DFT results

Task: estimate the PBEsol result for ZrMo2B2 (space group I4/mmm).
Answer: bulk resistivity × MFP, c direction 12.11 10⁻¹⁶ Ω m²

Task: estimate the DD-RSH-CAM result for Mg2CdZnS4 (space group Amm2).
Answer: calculated band-gap energy 4.11 eV

Q: What does MACE-MPA-0 (machine-learned potential) give for Ba4O3 (space group P-43m) (+3.6% biaxial strain in the (111) plane)?
A: The ΔE vs. the undeformed cell is 10.02 meV atom⁻¹ and the average of the two in-plane principal stresses (tension taken as positive) is 1.284 GPa.

Task: estimate the r²SCAN result for La3Bi6SbAs2 (space group C2/m) (-1% biaxial strain in the (010) plane).
Answer: a 12.46 Å, b-axis lattice constant 6.663 Å, unit-cell edge length c 8.407 Å, mass density 9.325 g/cm³, average nearest-neighbour interatomic distance 3.218 Å and shortest center-to-vertex distance in the As coordination polyhedron 3.146 Å

Q: What does PBEsol give for Cr5Pt (space group Cmmm) (remark: doubtful)?
A: The polycrystalline longitudinal sound velocity is 5.750 km/s, the polycrystalline transverse sound velocity is 3.151 km/s and the θ_D from elastic constants is 453.7 K.

Q: What does HSE06 give for AlB2-type VB2 (space group P6/mmm) (+3% shear strain between [0001] and [1-100]) (remark: without LO-TO splitting)?
A: The highest Γ-point phonon frequency is 959 cm-1.

Q: What does r²SCAN give for delafossite YCuO2 (space group R-3m) (-2% uniaxial strain along [11-20])?
A: The unit-cell edge length c is 17.09 Å, the mass density is 5.054 g/cm³, the average nearest-neighbour interatomic distance is 1.925 Å, the shortest center-to-vertex distance in the Y coordination polyhedron is 2.269 Å, the longest Y–X distance (X = first-shell neighbor) is 2.287 Å and the average transverse strain is 0.488 %.
As measured, unstrained YCuO2 (3-layer polytype, R-3m) has a = 3.53, c = 17.13 Å (powder).

Task: estimate the vdW-DF3-opt1 result for Sc3HfZn4 (space group P4/mmm).
Answer: DOS near E_F (about ±0.2 eV) 0.918 states/eV per atom